Simulation summary

formula; symmetry; case; functional; cell volume per atom [Å³/atom]; experimental value
LaSr2AgSe4; No. 10; -; PET-OMat-S (machine-learned potential); 29.2; -
ZnTe (zinc telluride); No. 164; -; LDA; 26.3; ZnTe (F-43m): volume 28.22 Å³/atom (diffraction)
BaMgAg2V2O8; P-3; -; PBEsol; 13.3; -
Cs2Li3I5; C2/m; at 6 GPa; PET-MAD-S 1.6 (machine-learned potential); 30.1; -
Zn2LuSrSi2; No. 164; -; LDA; 19.8; -
InGaAl2Sb2As2; Cm; -; PBEsol; 21.7; -
HgCd2ZnS3Se; No. 6; -; PBEsol; 24.2; -
Al3Sc5N8; No. 71; -; PET-OMAD-S (machine-learned potential); 10.2; -